crystal & space group & functional & result & expt. \\
\hline
monoclinic RuV2O5 & P2/c, no. 13 & HSE06 & calculated E_g (direct) 1.60 eV; calculated density 5.69 g cm⁻³ & - \\
monoclinic SrAl3Ge2 & C2/m, no. 12 & r2SCAN & ΔE_f -0.26 eV/atom & - \\
monoclinic SrSc2SiO6 & C2/c, no. 15 & the learned potential PET-MAD, at its own relaxed structure and not DFT's & volume after relaxation with a machine learning potential 13.73 Å^3/atom; formation energy ΔE_f with structures relaxed and evaluated by a machine-learned interatomic potential -3.375 eV/atom; MLIP energy above competing phases (MLIP-relaxed structures) 205 meV/atom & - \\
monoclinic MgInSi & P21/c, no. 14 & r2SCAN & atomic volume 22.2 Å^3/atom & - \\
Nb4B & Pmmm & r2SCAN & atomic volume 15.4 Å^3/atom & - \\
cubic Zr3GeO8 & P-43m, no. 215 & HSE06 & atomic volume 10.7 Å^3/atom & Zr3GeO8 (I-42m): volume = 10.91 Å³/atom (diffraction) \\
orthorhombic MgMn2MoO6 & Ibca, no. 73 & r²SCAN+U & calculated density 4.86 g cm⁻³; energy above the convex hull of competing phases 32 meV/atom & - \\
orthorhombic LaTi4Pd2 & Cmmm, no. 65 & a learned potential, harmonic, on a structure that the potential relaxed and DFT didn't & MLIP-predicted lowest ω_opt(Γ) (< 0 if imaginary) 85 cm^-1; highest zone-centre mode wavenumber from an ML force field neglecting LO/TO splitting 298 cm^-1; minimum phonon frequency over cell-doubling q-points with a machine-learned interatomic potential (negative values denote imaginary frequencies) 38 cm^-1; frequency of the most unstable phonon mode with a machine-learned interatomic potential (negative, or 0 if all modes are stable) 0 cm^-1; highest phonon wavenumber calculated with a machine-learning force field 315 cm^-1; average phonon frequency from a machine-learning interatomic potential 168 cm^-1 & - \\